When polar orthorhombic zirconium(IV) oxide (+1% equibiaxial strain in (001)) is calculated with GGA-PBEsol, the calculated smallest direct gap is 3.986 eV. Measurements on unstrained ZrO2 (monoclinic, P21/c) find a smallest direct gap of 5.3 eV (electron energy loss spectroscopy).
When KFeVO$_{4}$ [Cmcm] is calculated with PBE+U, the largest spin moment on one atom is 3.730 μB.
We ran r²SCAN on Ta$_{2}$V$_{3}$CN$_{4}$ [P3m1] (same cell size and shape as Ta$_{2}$Nb$_{3}$CN$_{4}$) and found that its density of states within about 0.2 eV of the Fermi level is 0.421 states/eV per atom.
We ran SevenNet-l3i5 (machine-learned potential) on Cd$_{6}$S$_{3}$Se$_{2}$Te [P3m1] (+1.5% equibiaxial strain in (0001)) and found that its energy relative to the unstrained cell is 2.964 meV/atom and its mean in-plane stress, positive in tension is 1.081 GPa.